Calculated properties

Calculations on CsCl-type YAg with GGA-PBE yield a lattice constant a of 3.644 Å. Experiment gives it a = 3.61 Å (diffraction).